Crystal	Space group	Functional	Result	expt.
Ag3VO4	Cc	HSEsol	atomic volume 14.7 Å^3/atom	Ag3VO4 (C2/c): volume 14.58 Å³/atom (100 K, diffraction)
CuGaMoO5	P-1	r2SCAN meta-GGA	atomic volume 11.7 Å^3/atom	-
Ni3ZrO5	P-1	r²SCAN+U	ΔH_f -2.06 eV/atom	-
Ni16O15(OH)2	P-3m1	r²SCAN+U+rVV10	largest site-resolved magnetic moment 1.70 Bohr magnetons; spontaneous magnetization 0.08 T; energy of the lowest non-ferromagnetic order relative to the ferromagnetic state -104 meV per magnetic atom	-